Simulation summary

Compound & Space group & System & Functional & Remark & Result & measured \\
\hline
Co1 Mo2 Si2 & #12 & - & r2SCAN & - & ρ_calc 7.750 g/cm³; average nearest-neighbour interatomic distance 2.308 angstrom; lattice constant a 9.692 angstrom; cell parameter along the b axis 3.518 angstrom; c-axis lattice parameter 8.915 angstrom; β angle of the conventional unit cell 120.0 deg & - \\
Ag3 Ta1 & #221 & - & SevenNet-0 (machine-learned potential) & - & ΔH_f 0.4 eV atom⁻¹ & - \\
Pb4 S2 Se3 Sn1 & #166 & -1% (0001) biaxial strain & r2SCAN & - & strain energy 1.461 meV atom⁻¹; mean biaxial stress (tension positive) -0.809 GPa & - \\
C4H16B5NO11 & #1 & +1.5% (001) biaxial strain & HSE12 & - & calculated minimum direct band gap 7.684 eV & - \\
Chevrel-phase Mo3Te4 & - & +2% uniaxial deformation along [0001] & PBEsol & - & cell volume per atom 25 Å3/atom & unstrained Mo3Te4 (R-3): volume = 24.94 Å³/atom (293 K, diffraction) \\
In4GaP4As & R3m & - & PBEsol & - & cell volume per atom 25 Å3/atom & - \\
Co1 Hf1 In1 Pd1 & #131 & - & PBEsol & - & MAE per atom (> 0 for easy axis) 0.034 meV atom⁻¹; magneto-crystalline anisotropy energy (MAE) per volume (positive values favour an easy axis) 0.344 MJ/m³; m_L (most magnetic element) 0.066 μ_B & - \\
Cu3 Rh5 & #65 & - & LDA & doubtful: it includes the strain energy of another functional's geometry & ΔH_f 0.1 eV atom⁻¹ & - \\
Br3 Cs2 I3 Mo1 & #164 & - & r2SCAN & - & cell volume per atom 39 Å3/atom & - \\
Sc4Bi3Te & Cmmm & - & PET-OMat-S (machine-learned potential) & - & cell volume per atom 27 Å3/atom & - \\
Ca2 O3 S3 Ti2 & #42 & - & PBEsol & - & m_e* 0.39 m_0 & - \\
Cd3 Mg3 S2 Se4 & #156 & -3% uniaxial deformation along [11-20] & r2SCAN+rVV10 & - & m_e* 0.18 m_0 & - \\
As3 In8 Sb5 & #21 & -0.8% uniaxial deformation along [100] & PET-OMat-S (machine-learned potential) & - & cell volume per atom 26 Å3/atom & - \\
hexagonal close-packed Ti & - & - & r2SCAN & - & ρ_calc 4.592 g/cm³; average nearest-neighbour interatomic distance 2.872 angstrom; lattice constant a 2.937 angstrom; c-axis lattice parameter 4.635 angstrom; average nearest-neighbor distance at the 12-coordinate Ti site 2.904 angstrom & density = 4.5 g/cm³ (wire), a = 2.95, c = 4.684 Å (α, hP2, 298 K) \\
Al5 Ni4 Ti1 & #123 & -1% (001) biaxial strain & SevenNet-0 (machine-learned potential) & - & strain energy 0.772 meV atom⁻¹; mean biaxial stress (tension positive) -0.945 GPa & - \\
Cs3K2AuBi2 & R-3m & +1.8% shear strain between [0001] and [11-20] & r2SCAN & - & m_e* 0.18 m_0 & - \\
Mn1 N4 P1 Zn2 & #38 & - & r2SCAN-L & - & maximum site-projected spin moment 3.511 μ_B & - \\
As2 Cu1 U1 & #129 & +1% (001) biaxial strain & PBEsol & - & net spin moment 0.5 Bohr magnetons per atom & unstrained As2 Cu1 U1 (P4/nmm): saturation moment per atom = 0.3175 μB (single crystal, magnetisation) \\
Ba1 Bi1 F1 Se2 & #129 & - & PBEsol & - & cell volume per atom 26 Å3/atom & - \\
C6H22Br4N2Sn & #2 & under 3 GPa & r2SCAN+D3(BJ) & - & lattice constant a 6.353 angstrom; cell parameter along the b axis 7.325 angstrom; c-axis lattice parameter 7.802 angstrom; ρ_calc 2.720 g/cm³; average nearest-neighbour interatomic distance 1.238 angstrom; minimum distance from N to its nearest neighbors 1.031 angstrom & - \\
Cr1 Mn1 O6 Sn1 & #149 & - & PBEsol & - & cell volume per atom 10 Å3/atom & - \\
Ga1 Si1 Ta6 & #187 & - & MS2 & - & optical reflectance for 589 nm light 57.17 %; RI at 589 nm 3.661; k (589 nm) 3.531; RI at 193 nm 1.852; k (193 nm) 2.584 & - \\
α-ThSi2-type LaSi2 & I41/amd & - & HSE06 & - & density of states N(E) averaged over approximately E_F ± 0.4 eV 0.439 states/eV per atom & - \\
Ni3 Pd1 S4 & #215 & - & HSE06 & doubtful: it includes the strain energy of another functional's geometry & ΔH_f -0.1 eV atom⁻¹ & - \\
Au1 Co2 Cu2 In1 & #156 & under 4 GPa & r2SCAN-L & - & net spin moment 0.4 Bohr magnetons per atom & - \\
MgPb3S4 & C2/m & -1% biaxial strain in the (001) plane & AK13 & - & harmonic mean of the directional hole effective masses 0.308 m_0 & - \\
Cu1 Ga5 Ru4 & #123 & - & PBEsol & - & cell volume per atom 13 Å3/atom & - \\
Al1 Ga1 N2 & #156 & - & PBEsol & - & cell volume per atom 11 Å3/atom & - \\
L12 Pd3Sn & #221 & - & PBEsol & - & G_H 67.55 GPa; modulus of elasticity (Hill average) 180.0 GPa; c11 246.2 GPa; c12 145.8 GPa; c44 82.45 GPa; ν_VRH 0.333 & - \\
Co1 Mo2 & #140 & - & r2SCAN & - & c33 459.0 GPa; c44 135.3 GPa; ν_VRH 0.313; speed of sound (longitudinal, polycrystalline) 6.614 km s⁻¹; v_t (polycrystal) 3.452 km s⁻¹; Debye temperature from elastic constants 479.0 K & - \\
B2 Fe3 Ho1 & #191 & - & LDA+U & doubtful: the cell isn't fully relaxed & calculated energy gap 0.0 eV & - \\
Ga5NAs3Sb & R3m & - & r2SCAN & - & cell volume per atom 22 Å3/atom & - \\